PBE predicts that LaH2F (No. 123) (fixed YH2F cell) has a theoretical E_g^dir of 1.376 eV. PBEsol predicts that BiNbO4 (No. 65) has an effective mass of electrons of 0.51 m_e. PET-OMat-S (machine-learned potential) gives TiRhAl2 (No. 26) a volume of 15 Å³/atom. PBEsol predicts that CoCu (P63/mmc) (+1.6% uniaxial strain along [1-100]) has a DOS within ~0.2 eV of E_F of 1.058 states/eV per atom, a Fermi velocity averaged over the Fermi surface of 3.071 10⁵ m/s, a spin polarisation of the electronic states near the Fermi level of -66.90 %, a maximum site-projected spin moment of 1.531 μB, an energy difference ΔE with respect to the unstrained lattice of 2.019 meV per atom and a uniaxial stress (tension positive) of 3.712 GPa. r²SCAN predicts that BaHgPb (C2/m) (+3% biaxial strain in the (001) plane) has an energy difference ΔE with respect to the unstrained lattice of 11.50 meV per atom and an avg. in-plane stress (+ = tension) of 1.836 GPa. PBE predicts that AgAu2N (No. 123) ((001) in-plane biaxial strain of +0.5%) (remark: without LO-TO splitting) has an ω_max(Γ) of 458 cm-1. WC gives Mo4AlS8 (No. 216) (at 4.5 GPa) (remark: doubtful: the smearing may have much effect on the result) a net magnetization of 0.0 μB per atom. PBE+D3(BJ) predicts that In2Ga2SSe3 (No. 156) ((0001) in-plane biaxial strain of -1%) has an out-of-plane strain ε_⊥ for the (0001) orientation of 0.652 %. PBE predicts that Sc4In3N7 (No. 12) (uniaxial strain ∥ [010]: +2%, transverse dimensions constant) has a minimum optical phonon frequency ω_min at the Γ point (imaginary modes negative) of 124.8 cm-1, an average high-frequency dielectric constant of 9.746 and a mean long-wavelength refractive index of 3.122. PBEsol+D3 predicts that zinc-blende GeC (F-43m) has a volume of 12 Å³/atom. PBE predicts that NiZnNI (No. 160) has a crystallographic density D_x of 6.186 g/cc, a mean nearest-neighbour distance of 2.284 Å, a lattice parameter along the a axis of 3.469 Å, a c-axis lattice parameter of 20.48 Å and a mean distance between the nickel site and the 3 closest atoms of 2.398 Å. LDA predicts that Zn6Te5Se (No. 157) has an E_f of -0.3 eV atom⁻¹. PBE gives FeCoF4 (No. 65) (-2.4% uniaxial strain parallel to [010]) a net magnetization of 0.2 μB per atom. PET-OMat-S (machine-learned potential) predicts that CeLaCo2Si2 (No. 99) has a bulk modulus B_0 of 77 GPa. PBEsol gives 3R-MoS2 ((0001) in-plane biaxial strain of +0.5%) an effective mass of electrons of 0.63 m_e. When MoS2 (P63/mmc) is measured, the electron mass is 0.85 m_e (approximate, electron-doped surface layer, density of order 1e13 cm-2, ARPES). PBEsol gives ZrSiO4 (No. 186) (under biaxial strain of +3% in the (0001) plane, other dimensions fixed) a mean nearest-neighbour distance of 1.707 Å, a shortest Si–neighbor distance in the first coordination shell of 1.654 Å and a longest center-to-vertex distance in the Si coordination polyhedron of 1.657 Å. r²SCAN predicts that Ba2Sc4ZrNbO12 (No. 6) (remark: doubtful) has a DOS within ~0.4 eV of E_F of 0.136 states/eV per atom. LDA gives MnCoPt3Ni3 (No. 115) (under biaxial strain of -2.25% in the (001) plane, other dimensions fixed) a mean nearest-neighbour distance of 2.500 Å, a shortest Co–neighbor distance in the first coordination shell of 2.503 Å and a longest center-to-vertex distance in the Co coordination polyhedron of 2.612 Å. PBE gives Bi-V a volume of 32 Å³/atom. As measured, Bi (R-3m) has a volume of 35.07 Å³/atom (78 K, diffraction). PBE+D3(BJ) predicts that NbW2MoS8 (No. 44) (-1.5% uniaxial strain parallel to [001]) (remark: doubtful: the average over energy may be far from the value at the Fermi level itself, and can even change the other way) has a DOS within ~0.4 eV of E_F of 0.245 states/eV per atom. PBE+D3(BJ) predicts that TaPtS2Se2 (No. 164) (fixed VPtS2Se2 cell) has a mean nearest-neighbour distance of 2.484 Å and a mean distance between the tantalum site and the 6 closest atoms of 2.595 Å. PBE+U gives Sr3CoIrO6 (No. 15) a net magnetization of 0.2 μB per atom. PET-MAD-S 1.6 (machine-learned potential) predicts that Lu2AgTl (No. 225) (at 1.5 GPa) (remark: without LO-TO splitting) has an ω_max(Γ) of 109 cm-1. HSE03 predicts that ZnGeTi2O6 (No. 146) ((0001) in-plane biaxial strain of -2%) has a theoretical energy gap of 1.9 eV.